Calculated properties

r²SCAN run on Mn2CuAs2O8 (P-1) finished: volume = 12.6 Å³ per atom
r²SCAN run on Y2ZnGa3 (P3m1) finished: volume = 20.1 Å³ per atom
GGA-PBEsol run on CoFePd3Ni3 (P4mm) finished: volume = 12.2 Å³ per atom
r²SCAN run on SrNiSnSi (Pm) finished: volume = 21.3 Å³ per atom
MACE-MPA-0 (machine-learned potential) run on CsRbPtC2 (P3m1) finished: volume = 27.6 Å³ per atom
r²SCAN run on Pd4Cd2Ag3 (Immm) finished: volume = 16.7 Å³ per atom
r2SCAN+D3(BJ)-ATM run on MgGaAs (C2) finished: volume = 22.1 Å³ per atom
PET-OMAD-S (machine-learned potential) run on K3Na2I5 (Immm) finished: volume = 38.9 Å³ per atom
r²SCAN run on ordered BeHg0.5Zn0.5Se0.5Te1.5 (Pmm2) finished: volume = 25.5 Å³ per atom
r²SCAN run on MoRu2Ni (Imm2) finished: volume = 13.3 Å³ per atom
PET-OMat-S (machine-learned potential) run on Pu3Ga (Pm-3m) (remark: not the ground state) finished: volume = 22.5 Å³ per atom
r2SCAN+D3(BJ) run on Ti3ZnC (R-3m) finished: volume = 14.0 Å³ per atom
GGA-PBEsol run on In5N2As2Sb (R3m) finished: volume = 23.7 Å³ per atom
HSE run on sodium hexafluorotitanate (P-31m) finished: volume = 13.1 Å³ per atom [experiment: Na2TiF6 (P-3m1): volume 13.93 Å³/atom (diffraction)]
r2SCAN+D3(BJ) run on Fr3IrF6 (Fm-3m) finished: volume = 22.6 Å³ per atom
MACE-MPA-0 (machine-learned potential) run on Nb6WPd (I4/mmm) finished: volume = 17.5 Å³ per atom